With PBE, we obtain for ScSn3Si4 (space group Pm-3m) a volume per atom of 22.3 Å^3/atom.
Calculations on B20 CoSi (space group P213) with PBE yield a volume per atom of 10.9 Å^3/atom.
Calculations on HfSi (space group P63/mmc) with PET-OMat-S (machine-learned potential) yield a volume per atom of 24.0 Å^3/atom. Measurements on HfSi (Pnma) find a volume of 16.97 Å³/atom (diffraction).
Calculations on ordered Sn0.5Si0.125Ge0.375 (space group P3m1, No. 156) (biaxial ε_∥ = +1.5%, (0001) plane) with GFN1-xTB (tight binding) yield a volume per atom of 28.7 Å^3/atom.
With r2SCAN, we obtain for PtAl (space group P-6m2) a volume per atom of 15.0 Å^3/atom.
Calculations on wurtzite cadmium(II) oxide (space group P6_3mc, No. 186) with SevenNet-l3i5 (machine-learned potential) yield a volume per atom of 17.1 Å^3/atom. When CdO (Fm-3m) is measured, the volume is 12.94 Å³/atom (diffraction).
Calculations on PbSi2Ge3 (space group P3m1, No. 156) with PBE yield a volume per atom of 25.4 Å^3/atom.
Calculations on ZnSiO3 (space group Cm) (+2% biaxial strain in the (001) plane) with PBEsol yield a volume per atom of 10.2 Å^3/atom. As measured, unstrained ZnSiO3 (C2/c) has a volume of 11.05 Å³/atom (diffraction).
Calculations on zincblende gallium(III) arsenide with PBE+D4 yield a volume per atom of 22.7 Å^3/atom. In experiments on it, the volume is 22.59 Å³/atom (diffraction).
With GFN1-xTB (tight binding), we obtain for hexagonal dinickel silicide a volume per atom of 12.7 Å^3/atom. Experiment gives it a volume of 10.51 Å³/atom (diffraction).
With r2SCAN, we obtain for YNbCoPd intermetallic (space group Amm2, No. 38) (P = 6 GPa) a volume per atom of 17.1 Å^3/atom.
With PBE, we obtain for TmMn2B2C (space group I4/mmm, No. 139) a volume per atom of 11.6 Å^3/atom.
With PBEsol, we obtain for B20 cobalt monogermanide a volume per atom of 12.0 Å^3/atom.
Calculations on rutile TiO2 (space group P42/mnm) with PBEsol yield a volume per atom of 10.4 Å^3/atom. Experiment gives TiO2 (P42/mnm) a volume of 10.41 Å³/atom (diffraction).
Calculations on Mn6SnBi intermetallic (space group P-6m2, No. 187) with PBE yield a volume per atom of 14.4 Å^3/atom.
Calculations on W (space group Im-3m) (-2% biaxial strain in the (001) plane) with PBE yield a volume per atom of 15.6 Å^3/atom. Measurements on unstrained W (Im-3m) find a volume of 15.85 Å³/atom (diffraction).
Calculations on the lead lanthanum niobium oxide Pb2LaNbO6 (space group Pmm2, No. 25) (-2% [001] uniaxial strain) with PBE yield a volume per atom of 18.1 Å^3/atom.
Calculations on MgO (space group Fm-3m) with r2SCAN yield a volume per atom of 9.2 Å^3/atom. Measurements on it find a volume of 9.35 Å³/atom (300 K, diffraction).
Calculations on InAl2 (space group I4/mmm) (at 12 GPa) with PET-OMAD-S (machine-learned potential) yield a volume per atom of 16.8 Å^3/atom.
With PBEsol, we obtain for GeSi7 (space group R3m) a volume per atom of 20.4 Å^3/atom.
Calculations on ordered Ga0.5Al0.5Sb0.25As0.75 (space group R3m, No. 160) (biaxial ε_∥ = +3%, (11-20) plane) with PBEsol yield a volume per atom of 25.4 Å^3/atom.
With PET-OMat-S (machine-learned potential), we obtain for the mercury manganese selenide HgMnSe2 (space group R3m, No. 160) a volume per atom of 28.1 Å^3/atom.
Calculations on B2 CoFe (space group Pm-3m, No. 221) with SevenNet-l3i5 (machine-learned potential) yield a volume per atom of 11.5 Å^3/atom. In experiments on CoFe (Pm-3m), the volume is 11.66 Å³/atom (diffraction).
With PBE, we obtain for Ba2HfO4 (space group I4/mmm) (-2% uniaxial strain along [001]) a volume per atom of 17.0 Å^3/atom.